{"formula": "Hf3TiS5Se3", "sg": "No. 8", "case": "2D sheet, 1L", "xc": "DFT (LDA)", "computed band gap E_g [eV]": 0.44}
{"formula": "LaGa3", "sg": "C2/m", "xc": "hybrid DFT (HSE06)", "computed band gap E_g [eV]": 0.00}
{"formula": "La3Pd2NiSn3", "sg": "P-62m", "case": "(10-10) surface, 13.1 Å film", "xc": "r2SCAN+rVV10", "computed band gap E_g [eV]": 0.00}
{"formula": "RbCo2Se2 (101) surface", "sg": "No. 139", "case": "11.0 Å thin film", "xc": "hybrid DFT (HSE06)", "remark": "doubtful", "computed band gap E_g [eV]": 0.44}
{"formula": "Au3Ga2Al", "case": "thin film exposing the (001) face, ~10 Å slab cut parallel to {001} of the tetragonal parent structure, with Cu occupying the outermost Au sites", "xc": "hybrid DFT (HSE06)", "computed band gap E_g [eV]": 0.00}
{"formula": "HfTiN2", "sg": "C2/m", "xc": "DFT (r2SCAN)", "computed band gap E_g [eV]": 0.00}
{"formula": "IrGaAl4", "sg": "I41/amd", "case": "(010) surface, 6.3 Å film", "xc": "hybrid DFT (HSE06)", "computed band gap E_g [eV]": 0.00}
{"formula": "Sc4Ni5Zn", "sg": "P4/mmm", "xc": "hybrid DFT (HSE06)", "computed band gap E_g [eV]": 0.00}
{"formula": "Ge2AlTaO6", "sg": "R3", "case": "sheet, 2 layers", "xc": "hybrid DFT (HSE06)", "computed band gap E_g [eV]": 3.32}
{"formula": "Bi2Se2Te", "sg": "No. 160", "case": "2D sheet, 1L", "xc": "HSE06+D3", "computed band gap E_g [eV]": 1.41, "experimental value": "bulk Bi2Se2Te (alloy, R-3m): band gap 0.25 eV (ARPES at 10-80 K)"}
{"formula": "U2CrN3 (010) surface", "sg": "No. 71", "case": "5.5 Å thin film", "xc": "DFT (PBEsol)", "remark": "doubtful", "computed band gap E_g [eV]": 0.00}
{"formula": "V6Au (10-10) surface", "sg": "No. 148", "case": "16.1 Å thin film", "xc": "AM05", "computed band gap E_g [eV]": 0.00}
{"formula": "Pd6Ag5Bi", "sg": "No. 65", "xc": "hybrid DFT (HSE06)", "computed band gap E_g [eV]": 0.00}
{"formula": "Mg2Zn3Se2Te3 (11-20) surface", "sg": "No. 160", "case": "8.5 Å thin film", "xc": "EV93", "computed band gap E_g [eV]": 2.22}
{"formula": "MnNiN2", "sg": "No. 122", "xc": "rev-vdW-DF2", "computed band gap E_g [eV]": 0.00}
{"formula": "Li2BaSrP2", "sg": "No. 12", "xc": "hybrid DFT (HSE06)", "computed band gap E_g [eV]": 1.61}
{"formula": "IrCo7Ni2", "sg": "No. 12", "xc": "hybrid DFT (HSE06)", "computed band gap E_g [eV]": 0.00}
{"formula": "LaPdGe2Si (100) surface", "sg": "No. 107", "case": "4.4 Å thin film", "xc": "hybrid DFT (HSE06)", "computed band gap E_g [eV]": 0.00}
{"formula": "Zr4Pd4SnGeSi2", "sg": "No. 6", "xc": "hybrid DFT (HSE06)", "computed band gap E_g [eV]": 0.85}
{"formula": "Ba2Bi2O5", "sg": "No. 62", "xc": "DFT (LDA)", "computed band gap E_g [eV]": 2.23}
{"formula": "Ti2CrCo", "sg": "No. 123", "xc": "DFT (LDA)", "computed band gap E_g [eV]": 0.00}
{"formula": "CaHfIr", "sg": "P4/nmm", "case": "(100) surface, 9.0 Å film", "xc": "DFT (PBEsol)", "computed band gap E_g [eV]": 0.00}
{"formula": "CaFePC", "sg": "No. 129", "xc": "r2SCAN+rVV10", "computed band gap E_g [eV]": 0.00}
{"formula": "CdZn5Se4TeS", "sg": "P3", "xc": "hybrid DFT (HSE06)", "computed band gap E_g [eV]": 2.43}
{"formula": "Gd2OS2", "sg": "No. 14", "xc": "DFT (PBEsol)", "computed band gap E_g [eV]": 1.75}
{"formula": "TaNbS5", "sg": "No. 5", "xc": "evGW0@r2SCAN", "computed band gap E_g [eV]": 1.02}
{"formula": "Nb12SeS3", "sg": "No. 202", "xc": "hybrid DFT (HSE06)", "computed band gap E_g [eV]": 0.00}
{"formula": "Ti3Nb3Ta2C6", "sg": "No. 6", "xc": "DFT (r2SCAN)", "computed band gap E_g [eV]": 0.00}
{"formula": "RhNi3 (111) surface", "sg": "No. 221", "case": "4.1 Å thin film", "xc": "HSEsol", "computed band gap E_g [eV]": 0.00}
{"formula": "La4Zn3Ga", "sg": "No. 166", "xc": "HISS", "computed band gap E_g [eV]": 0.00}
{"formula": "W3MoN4", "sg": "No. 31", "xc": "HISS", "computed band gap E_g [eV]": 0.00}
{"formula": "Zr2NiP2", "sg": "P63/mmc", "case": "(10-10) surface, 13.0 Å film", "xc": "r2SCAN+SOC", "computed band gap E_g [eV]": 0.00}